Simulation summary

- AsSbTe3 (space group C2/m): r2SCAN+rVV10 volume 31.1 A^3/atom
- Ge3MoN4 (space group P-3m1): DFT-r2SCAN volume 12.7 A^3/atom
- CoPd11Y4 (space group I4/mmm): DFT-r2SCAN bulk modulus 134 GPa
- IrO7V2 (space group Pa-3): HSE06+D3 magnetization M 0.10 μB per atom
- CrGa3Te6 (space group P-1): r2SCAN+rVV10 enthalpy of formation -0.34 eV per atom
- Fe3Rh4In (space group P4/mmm): DFT-r2SCAN volume 14.2 A^3/atom
- Co2RuO4 (space group Imma): r2SCAN+U highest magnetic moment on any atom 2.56 Bohr magnetons, Js 0.00 T, energy advantage of parallel spin alignment over the best alternative arrangement -49 meV per magnetic atom
- Fr2HSb (space group Pnma): DFT-HSE06 calculated Eg^dir 1.41 eV
- HgI6W (space group P-1), spin-unpolarized: r2SCAN+rVV10 density 6.01 g cm⁻³, cohesive energy per atom 2.41 eV per atom
- Fe4Ge3Hf2Nb2Si4 (space group I4/mmm): DFT-r2SCAN volume 14.2 A^3/atom
- C5Ca2Co5LuY2 (space group Pmmm): r2SCAN+DMFT at 600 K with a fixed double counting, paramagnetic band gap of the paramagnetic state from DMFT 0.0 eV
- BiCu3S4Sn (space group Pbca): r2SCAN+rVV10 magnetization M 0.00 μB per atom
- Cu8Bi (space group P-3): DFT-r2SCAN enthalpy of formation 0.02 eV per atom
- Ba2GaSe3 (space group Pma2): DFT-r2SCAN density 4.48 g cm⁻³, E_compound − E_competing phases 17 meV atom⁻¹, cohesive energy per atom 4.23 eV per atom
- CuO2 (space group Pbca): r2SCAN+U density 5.40 g cm⁻³, E_compound − E_competing phases 125 meV atom⁻¹
- CoFe3Ta2 (space group P63/mmc): DFT-r2SCAN spin-spiral stabilization energy relative to the most stable collinear configuration 0.0 meV per magnetic atom, magnitude of the spin-spiral wave vector q 0 ° per nm, deviation from collinearity of the nearest mutually rotated spins in the spin spiral 0.00 degrees, proportion of the spin-twist energy penalty cancelled by competing interactions 60 %
- Pd6CuCd5 (space group Immm): PBEsol+DMFT at 600 K with a fixed double counting magnetic-ion character at the poorer band edge in DMFT, set to 0 if gapless or if a wide band determines the gap 0.00 %
- As2FeSc (space group P3m1): DFT-r2SCAN G 22 GPa, Young's modulus 59 GPa
- Hg2Cd3Se5 (space group P3121): r2SCAN+rVV10 density 7.41 g cm⁻³, E_compound − E_competing phases 33 meV atom⁻¹, cohesive energy per atom 2.40 eV per atom
- CrNbO4 (space group I41md): r2SCAN+U bulk modulus 224 GPa [experiment: CrNbO4 (alloy, P42/mnm): bulk modulus = 180 GPa]
- BeMgS2 (space group P3m1): r2SCAN+rVV10 density 2.54 g cm⁻³, E_compound − E_competing phases 52 meV atom⁻¹, cohesive energy per atom 4.38 eV per atom, total DOS at the Fermi energy 0.04 per eV per atom
- CInMg2 (space group Cm): DFT-r2SCAN enthalpy of formation -0.05 eV per atom
- GePtY2 (space group Pmn21): DFT-r2SCAN enthalpy of formation -1.19 eV per atom
- C2Mn2Ti (space group P-3m1): DFT-r2SCAN enthalpy of formation -0.36 eV per atom
- BaMn2SbP (space group I4mm): r2SCANh magnetization M 0.00 μB per atom
- C4Co4Cu (space group P-3m1): DFT-r2SCAN density 6.24 g cm⁻³, E_compound − E_competing phases 26 meV atom⁻¹, cohesive energy per atom 5.89 eV per atom, total DOS at the Fermi energy 0.32 per eV per atom
- IrRuSe4 (space group Pnma): r2SCAN+rVV10 density 8.90 g cm⁻³, E_compound − E_competing phases 41 meV atom⁻¹, cohesive energy per atom 4.62 eV per atom, total DOS at the Fermi energy 0.26 per eV per atom
- Cr8Cu2GdInS16 (space group R3m): DFT-r2SCAN magnetization M 0.00 μB per atom
- AlBe4Fe (space group F-43m): DFT-r2SCAN highest magnetic moment on any atom 1.81 Bohr magnetons, Js 0.00 T, Fermi-level spin polarization magnitude 0.00 %, energy advantage of parallel spin alignment over the best alternative arrangement -120.9 meV per magnetic atom
- GeBi2Po2Te2 (space group R-3m): r2SCAN+D4 enthalpy of formation -0.12 eV per atom
- O5Ru2 (space group Pnma): DFT-r2SCAN volume 10.7 A^3/atom
- NbP2Se7 (space group C2/m): r2SCAN+rVV10 magnetization M 0.00 μB per atom